DFT-PBEsol run on V7Ta3Si6 in P-62m finished: cell volume per atom = 14 A^3/atom
DFT-PBEsol run on hexagonal K3Sb, under biaxial strain of -1% in the (0001) plane finished: cell volume per atom = 41 A^3/atom; vs observed: unstrained K3Sb (P63/mmc): volume = 42.02 Å³/atom (diffraction)
PET-OMat-S (machine-learned potential) run on ordered Zr0.2Ti0.8N in C2/m, uniaxial strain ε = -3% along [010] finished: cell volume per atom = 10 A^3/atom
r2SCAN+D4 run on Bi2S3 in R-3m, under biaxial strain of -0.75% in the (0001) plane finished: cell volume per atom = 26 A^3/atom; vs observed: unstrained Bi2S3 (Pnma): volume = 24.91 Å³/atom (diffraction)
SevenNet-l3i5+D3(BJ) (machine-learned potential) run on bromellite (BeO), under biaxial strain of +2.4% in the (0001) plane finished: cell volume per atom = 7 A^3/atom; vs observed: unstrained BeO (P63mc): volume = 6.90 Å³/atom (diffraction)
MACE-MPA-0+D3(BJ) (machine-learned potential) run on Ti2HfSr3O9 in P4/mmm finished: cell volume per atom = 13 A^3/atom
Stillinger-Weber (force field) run on 6H-ZnS in P6_3mc finished: cell volume per atom = 20 A^3/atom; vs observed: ZnS (10-layer polytype, P63mc): volume = 19.76 Å³/atom (diffraction)
MACE-MPA-0 (machine-learned potential) run on NiFeB2 in I-4m2, under biaxial strain of -4.5% in the (110) plane finished: cell volume per atom = 7 A^3/atom
DFT-PBEsol run on ordered SnS0.5Se0.5 in R-3m finished: cell volume per atom = 25 A^3/atom
PET-MAD-S 1.6 (machine-learned potential) run on Cu2InGaO4 in P-3m1, -1% biaxial strain in the (10-10) plane finished: cell volume per atom = 12 A^3/atom
DFT-r2SCAN run on In2Sc2YN5 in Imm2, under biaxial strain of -1% in the (001) plane finished: cell volume per atom = 12 A^3/atom
DFT (LDA) run on ordered Ge0.25Si0.75 in P3m1, under biaxial strain of +1% in the (10-10) plane finished: cell volume per atom = 21 A^3/atom
DFT-PBE run on NiCoFe2 in P2/m, under biaxial strain of -1.6% in the (100) plane finished: cell volume per atom = 11 A^3/atom
DFT-PBEsol run on CaIn2Si2 in P4mm finished: cell volume per atom = 27 A^3/atom
DFT-r2SCAN run on rock-salt YN in Fm-3m finished: cell volume per atom = 15 A^3/atom; vs observed: volume = 14.50 Å³/atom (diffraction)
MACE-MPA-0 (machine-learned potential) run on BiTlTeSe in C2/m finished: cell volume per atom = 34 A^3/atom